DFT results

Formula  Symmetry  System  Theory  Remark  Result  experiment
Zr3Nb2MoN6  P-6m2  -  r²SCAN  -  density of states within about 0.4 eV of the Fermi level 0.430 states/eV per atom  -
α-tin  Fd-3m  (311) slab, 7.9 Å layer with hydrogen surface passivation  r2SCAN+rVV10  -  ionization potential 5.02 eV  -
Au6Ag5Ge  Immm  neutral Va_Ag defect (site 2 of 3), 36-atom simulation cell, with respect to the elemental phases  PET-OMAD-S (machine-learned potential)  -  formation energy 0.54 eV  -
C40 chromium disilicide  P6222  Cd_Si defect, dopant: Cd, 2.08%  r²SCAN  -  lattice constant a 4.391 Å; lattice constant c 6.316 Å; mean distance from the doped site to its 10 nearest neighbours 2.584 Å; change in volume per atom 1.195 %  -
Pd2AsTe  P21/c  -  PBEsol  -  density of states within about 0.4 eV of the Fermi level 0.474 states/eV per atom; shear modulus (Hill average) 28.14 GPa; Young's modulus (Hill average) 77.34 GPa; Poisson's ratio (Hill average) 0.374; longitudinal speed of sound in a polycrystal 3.925 km/s; transverse speed of sound in a polycrystal 1.760 km/s  -
ordered Hf0.5Ti0.5Se1.5Te0.5  P21/m  neutral Se_i defect, 24-site supercell  r2SCAN+D3(BJ)  -  density of states within about 0.4 eV of the Fermi level 0.287 states/eV per atom  -
Bi3SbS8  Cm  -  HSE06+D3  -  volume 24.1 Å³/atom  -
tetracalcium trialuminate (Ca4Al6O13)  I-43m  S_O defect (3-fold site), dopant: S, 7.69%  HSE06  -  calculated widest gap near the Fermi level 4.601 eV; calculated gap between filled and empty levels 4.601 eV  -
Sc4SbBi3  P2/c  -  r2SCAN+SOC  -  density of states within about 0.4 eV of the Fermi level 0.199 states/eV per atom  -
Nb6NiCu  I4/mmm  (100) slab, thickness t = 4.6 Å  r2SCAN+rVV10  doubtful  density of states within about 0.2 eV of the Fermi level 0.983 states/eV per atom  -
Ba4SeTe3  Cmmm  neutral Te vacancy (site 2 of 2), 32-atom cell  DD-r2SCANH  -  net spin moment of the cell 2 μB; largest spin moment on one atom 0.047 μB  -
Mg2Th  Fd-3m  neutral B_i defect, 24-site supercell  r²SCAN  -  density of states within about 0.4 eV of the Fermi level 0.829 states/eV per atom  -
ordered NaIn0.5Ga0.5Se2  I-4  (100) slab, thickness t = 10.1 Å  optB88-vdW  -  electron affinity 3.95 eV  -
In2Ga2Al3Sb7  P1  As_Sb defect (site 3 of 7), on 1 of 14 sublattice sites  HSE06  doubtful: it includes the strain energy of another functional's geometry  substitution energy -0.28 eV  -
Ti12Al6C5N  P-31m  -  r²SCAN  -  volume 13.7 Å³/atom  -
orthorhombic indium vanadate  -  Se_V defect, on 1 of 6 sublattice sites  r2SCAN+D3(BJ)-ATM  -  net spin moment of the cell 1 μB; largest spin moment on one atom 0.246 μB  -
Zr2Ti3Ge4  P21/c  -  HSE06  -  density of states within about 0.4 eV of the Fermi level 0.470 states/eV per atom  -
TaMo  Pmmm  (001) slab, thickness t = 11.4 Å  r²SCAN  -  work function 4.80 eV  -
RhPt2Bi4  -  (001) slab, ≈12-Å-thick layer, indices in the ordered crystal's lattice basis  PBEsol  -  density of states within about 0.2 eV of the Fermi level 0.587 states/eV per atom  -
Ir2Ni8Zn  C2/m  (100) slab, thickness t = 12.2 Å  PBEsol  -  magnetic moment 0.33 μB/atom  -
iron monoboride (FeB)  Cmcm  -  PBEsol  -  density of states within about 0.4 eV of the Fermi level 0.787 states/eV per atom; spin polarisation near the Fermi level -51.40 %; shear modulus (Hill average) 153.8 GPa; Young's modulus (Hill average) 394.8 GPa; largest spin moment on one atom 1.176 μB; Poisson's ratio (Hill average) 0.284  FeB (Pnma): Young's modulus = 343 GPa (298 K), ordered moment = 1.1 μB (for Fe, 4 K, magnetisation), Poisson's ratio = 0.15
Y3Mn3S8  R-3m  Ni_Mn defect (4-fold site), on 1 of 6 sublattice sites  vdW-DF2  not the ground state  density of states within about 0.4 eV of the Fermi level 0.310 states/eV per atom; spin polarisation near the Fermi level 11.41 %; net spin moment of the cell 23.25 μB; largest spin moment on one atom 4.363 μB  -
Ti2CoPd  P4/mmm  (110) slab, thickness t = 9.9 Å  r2SCAN+rVV10  doubtful  work function 4.09 eV  -
Mg6LaIn2  P4/mmm  Cd_In defect, on 1 of 8 sublattice sites  BLYP  -  density of states within about 0.4 eV of the Fermi level 0.481 states/eV per atom  -
C2N2H5Cl  Cmc21  sheet, 1 layer  rSCAN  -  calculated band gap 5.41 eV  -
orthorhombic perovskite scandium aluminate  -  Sn_Sc defect, on 1 of 8 sublattice sites  PBEsol  -  net spin moment of the cell 1 μB; largest spin moment on one atom 0.210 μB  -
Fe5Ni6Ga  C2/m  -  PBEsol  -  volume 10.9 Å³/atom  -
Pt7Sn3  C2/m  (100) slab, thickness t = 15.2 Å  HSE06  -  calculated band gap 0.00 eV  -
CoNiCuAl3  P4mm  (110) surface, 4.1 Å film  HSE06  -  density of states within about 0.2 eV of the Fermi level 0.318 states/eV per atom; spin polarisation near the Fermi level -10.22 %; largest spin moment on one atom 1.740 μB  -
BeZn3Se4  I-42m  Ga_Be defect, on 1 of 4 sublattice sites  HSE06  doubtful: it includes the strain energy of another functional's geometry  substitution energy 2.02 eV  -
Cd2ZnS2Te  Imm2  (010) slab, thickness t = 8.4 Å  SG4  doubtful: it includes the strain energy of another functional's geometry  surface energy 0.32 J/m2  -
Sc6Zn7  R-3m  -  HSE06  -  density of states within about 0.4 eV of the Fermi level 0.710 states/eV per atom  -